DFT results

r²SCAN gives CaLaMg$_{14}$ [No. 187] a V/N of 25.2 Å³/atom.
r²SCAN predicts that ScCoGe [P4/nmm] has a V/N of 15.9 Å³/atom.
r²SCAN predicts that ordered LiBr$_{0.8}$Cl$_{0.2}$ [No. 156] has a V/N of 24.1 Å³/atom.
r2SCAN+rVV10 gives Bi$_2$I$_9$Tl$_3$ [No. 14] a V/N of 41.1 Å³/atom.
r²SCAN gives C$_3$Hf$_4$Ta$_2$Zn$_3$ [No. 15] a V/N of 15.5 Å³/atom.
r²SCAN predicts that RbBa4F10 [I4/mmm] has a V/N of 20.5 Å³/atom.
r²SCAN predicts that BaCa$_2$MoO$_6$ [No. 148] has a V/N of 16.6 Å³/atom.
r²SCAN gives InZnZr [No. 12] a V/N of 19.6 Å³/atom.
r2SCAN+U+rVV10 predicts that Tl2AgCrBr6 [P21/c] has a V/N of 28.4 Å³/atom.
r²SCAN gives Cu$_2$NiPdSc$_4$ [No. 166] a V/N of 16.8 Å³/atom.
Measurements on Ho6Mn23 (Fm-3m) find a volume of 16.20 Å³/atom (diffraction). r²SCAN gives Ho$_6$Mn$_{23}$ [No. 225] a V/N of 17.6 Å³/atom.
As measured, ErRh4B4 (P42/nmc) has a volume of 11.48 Å³/atom (diffraction). r²SCAN gives CeCo4B4-type erbium rhodium boride a V/N of 11.5 Å³/atom.
r²SCAN predicts that In$_4$MgPd$_2$Sr [No. 38] has a V/N of 22.6 Å³/atom.
r²SCAN predicts that Ag$_3$Cl$_6$F$_2$Pt [No. 12] has a V/N of 21.4 Å³/atom.
r²SCAN predicts that AlMnSc [No. 38] has a V/N of 17.4 Å³/atom.
r2SCAN+rVV10 gives La$_2$Se$_4$Yb [No. 122] a V/N of 25.8 Å³/atom.